HISS gives Al$_{2}$In$_{2}$BiAsSb$_{2}$ [Fmm2, No. 42] a calculated smallest direct gap of 1.131 eV and a hole mass (harmonic mean over directions) of 0.142 m_e.

HSE06 predicts that CaInSiH [P3m1, No. 156] has a calculated smallest direct gap of 1.724 eV.

HSE06 predicts that Ba$_{4}$SeTe$_{3}$ [Pmmm, No. 47] has a calculated smallest direct gap of 2.371 eV.

optB86b-vdW predicts that rhombohedral Al$_{4}$C$_{3}$ (biaxially strained by -2% in the (10-10) plane) has a calculated smallest direct gap of 1.909 eV.

LC-ωPBE gives CsScGeBr$_{3}$Cl$_{3}$ [P1, No. 1] a calculated smallest direct gap of 9.184 eV.

M06-SX predicts that Al$_{4}$P$_{3}$Sb [I-42m, No. 121] has a calculated smallest direct gap of 1.804 eV.

RS-DDH predicts that AgGaP$_{2}$Se$_{5}$S [P1, No. 1] has a calculated smallest direct gap of 1.740 eV.

r2SCANh+SOC predicts that Al$_{2}$Te$_{5}$ [Cmc2$_{1}$, No. 36] has a calculated smallest direct gap of 1.708 eV.

PBEsol+D3(BJ) predicts that 3R beta-CuCNS [R3m, No. 160] (-1% uniaxial deformation along [11-20]) has a calculated smallest direct gap of 2.417 eV. When CuCNS (rhombohedral beta-CuCNS, R3m) is measured, the smallest direct gap is 3.84 eV (film, UV-vis absorption).

HSE06 predicts that K$_{2}$MgGeSe$_{4}$ [I-42m, No. 121] (biaxially strained by +2.4% in the (110) plane) has a calculated smallest direct gap of 2.970 eV.

DD-r2SCANH predicts that open-framework Si (Si24) (-0.8% uniaxial deformation along [010]) has a calculated smallest direct gap of 1.133 eV. In experiments on unstrained Si (Cmcm), the smallest direct gap is 1.39 eV (powder, optical absorption edge).

TM predicts that MgIn$_{2}$ZrN$_{4}$ [I-42m, No. 121] has a calculated smallest direct gap of 1.884 eV.

DD-r2SCANH predicts that RbKZnSn [P2$_{1}$/m, No. 11] (biaxially strained by +2.4% in the (001) plane) (remark: doubtful: the k-points may have missed a band edge, or a crossing of bands) has a calculated smallest direct gap of 1.214 eV.

HSE06+D3(BJ) gives InGaSe2I2 [Cm] (-0.75% biaxial strain in the (010) plane) a calculated smallest direct gap of 1.974 eV, an energy relative to the unstrained cell of 0.449 meV/atom and a mean in-plane stress, positive in tension of -0.317 GPa.

HISS gives AgIrS$_{2}$ [R3m, No. 160] a calculated smallest direct gap of 2.088 eV.

HSE06 predicts that CdHgZn$_{5}$Se$_{7}$ [R3m, No. 160] has a calculated smallest direct gap of 1.252 eV and a hole mass (harmonic mean over directions) of 0.374 m_e.

GW (G0W0 from HSE06) gives NaBe$_{4}$As$_{3}$ [P4/mmm, No. 123] a calculated smallest direct gap of 1.770 eV.

r2SCAN predicts that LaTiNO2 [I212121] has a calculated smallest direct gap of 1.647 eV.

HSE06 gives Mg$_{2}$HgZn$_{5}$Se$_{8}$ [P3m1, No. 156] a calculated smallest direct gap of 1.521 eV.

DSH predicts that FrAu$_{2}$CuSe$_{2}$ [C2/m, No. 12] (-1% uniaxial deformation along [010]) has a calculated smallest direct gap of 3.368 eV.

HSE06 gives CaMg$_{2}$PAs [P3m1, No. 156] a calculated smallest direct gap of 2.814 eV.

ωB97X gives ilmenite-type MgGeO$_{3}$ (biaxially strained by -1.5% in the (10-10) plane) a calculated smallest direct gap of 11.44 eV. Measurements on unstrained MgGeO3 (Pbca) find an optical gap of 5.68 eV (polycrystal, 295 K, diffuse reflectance).

HSE06 gives BeAg₂SnTe₄ [I4̄2m] (+2.25% [100]/[001] shear strain) (remark: doubtful) a calculated smallest direct gap of 0.361 eV.

HSE06 gives Ge2TeSe4S2 [C2] (-3% uniaxial strain along [010]) (remark: doubtful) a calculated smallest direct gap of 1.087 eV.

r2SCANh gives Ga$_{2}$AlInP$_{4}$ [Amm2, No. 38] a calculated smallest direct gap of 2.222 eV.

SCAN0 predicts that ZnAl$_{2}$O$_{4}$ spinel (biaxially strained by -2% in the (110) plane) has a calculated smallest direct gap of 7.201 eV.

DD-r2SCANH predicts that RbIO$_{3}$ [R3m, No. 160] (constrained to the CsIO$_{3}$ lattice) has a calculated smallest direct gap of 6.312 eV. Experimentally, unstrained RbIO3 (R3m) has an optical gap of 4.0 eV (at an unstated temperature).

MS2 gives Sr3BrCl5 [Amm2] (on the lattice of Ba3BrCl5) a calculated smallest direct gap of 5.297 eV.

PBEsol predicts that CsPbCO$_{3}$F [P-6m2, No. 187] has a calculated smallest direct gap of 3.729 eV.

DD-RSH-CAM predicts that Cs2SeI4 [I4/mmm] (-1.5% biaxial strain in the (001) plane) has a calculated smallest direct gap of 3.578 eV.

MVS predicts that Sn$_{3}$Ge$_{5}$ [P-4m2, No. 115] (+1.5% biaxial (110) strain at constant perpendicular cell length) has a calculated smallest direct gap of 0.560 eV.

HSE06 predicts that Cu$_{2}$Ga$_{2}$STe$_{3}$ [C2, No. 5] (biaxially strained by +1% in the (001) plane) has a calculated smallest direct gap of 1.367 eV, an energy relative to the unstrained cell of 1.519 meV/atom and a mean in-plane stress, positive in tension of 0.944 GPa.